DFT results

## Cd4 Mg1 Se1 Te4 (R3m)
hybrid DFT (HSE06) results
theoretical direct band gap: 1.399 eV

## CrB-type NbB (Cmcm), +3% biaxial strain in the (010) plane
optB86b-vdW results
average volume per atom: 12.0 Å^3/atom
experiment: unstrained NbB (Cmcm): volume 11.39 Å³/atom (diffraction)